Cu5Zn4Sn (space group #123) by DFT-PBEsol => volume 13.4 Å³/atom
Zr4NO (space group #47) by DFT-r2SCAN => volume 16.1 Å³/atom
BaCu2FeS4 (space group #121) by DFT-r2SCAN => volume 21.0 Å³/atom
Ca3Hf2S7 (space group #139) by MACE-MPA-0 (machine-learned potential) => volume 24.1 Å³/atom
Sc2GeTe4 (space group #12) by DFT-PBEsol => volume 28.4 Å³/atom
Mg3BN3 (space group #123) by vdW-DF2 => volume 11.5 Å³/atom; vs experiment: Mg3BN3 (P63/mmc): volume = 12.46 Å³/atom (diffraction)
Y4AsP2Se (space group #10) by MS-PBEl => volume 23.8 Å³/atom
WMo2VO8 (space group P2/m) by DFT-r2SCAN => volume 10.7 Å³/atom
δ-AuSn (space group #194), (0001) plane strained biaxially by +2% by DFT-HSE06 => volume 23.7 Å³/atom; vs experiment: unstrained AuSn (P63/mmc): volume = 22.35 Å³/atom (diffraction)
MgMnRhPt (space group #216) by DFT-r2SCAN => volume 14.7 Å³/atom
ordered In0.5Ga0.5Se0.25Te0.75 (space group #160), (0001) plane strained biaxially by -2.4% by DFT-PBEsol => volume 25.1 Å³/atom
RuCu3Al4 (space group #123) by DFT-HSE06 => volume 13.2 Å³/atom
B2 FeRh by DFT-PBEsol => volume 13.0 Å³/atom; vs experiment: volume = 13.41 Å³/atom (diffraction)
CrMn3Ni2 (space group #38) by DFT-r2SCAN => volume 10.5 Å³/atom
Fe5Ni3 (space group #65) by MACE-MPA-0 (machine-learned potential) => volume 11.5 Å³/atom
ordered Ru2Si1.5Ge1.5 (space group #21) by PET-OMat-S+D3(BJ) (machine-learned potential) => volume 14.4 Å³/atom
Mg2RuCu (space group #123), (110) plane strained biaxially by +2% by r2SCAN-L => volume 15.3 Å³/atom
MnAuPd (space group #107) by DFT-PBEsol (remark: not the ground state) => volume 15.2 Å³/atom
ordered Ba0.5Ca0.5Mg2Sb2 (space group #65) by DFT-HSE06 => volume 29.4 Å³/atom
ordered ZnAs0.75P1.25 (space group #1) by DFT-PBEsol => volume 20.8 Å³/atom
Mg2LaSbO6 (space group #146) by LAK => volume 12.3 Å³/atom
Pb2CdSnSe4 (space group #166) by HISS => volume 26.9 Å³/atom
BaRh2O6 (space group #162) by DFT-PBEsol => volume 14.6 Å³/atom
AgCo3Al4 (space group #123) by PET-OMat-S (machine-learned potential) => volume 12.8 Å³/atom